Computed values

bcc Fe [Im-3m], +1.5% uniaxial strain along [110]
functional: MEAM (force field)
atomic volume: 11.8 Å^3/atom
measured: unstrained Fe (Im-3m): volume = 11.76 Å³/atom (298 K, diffraction)

Pb2HfTaO6 [P4/mmm], -0.5% biaxial strain in the (001) plane
functional: PET-OMAD-S (machine-learned potential)
atomic volume: 13.4 Å^3/atom

ZrTi2N3 [Immm, No. 71], -0.5% biaxial strain in the (010) plane
functional: PET-OMat-S (machine-learned potential)
atomic volume: 10.5 Å^3/atom

VNbO4 [P-4m2], at 6 GPa
functional: DFT (PBE)
density of states N(E) averaged over approximately E_F ± 0.2 eV: 0.267 states/eV per atom
spin polarisation in the vicinity of the Fermi level: 80.96 %
highest spin moment of any atom: 1.584 μB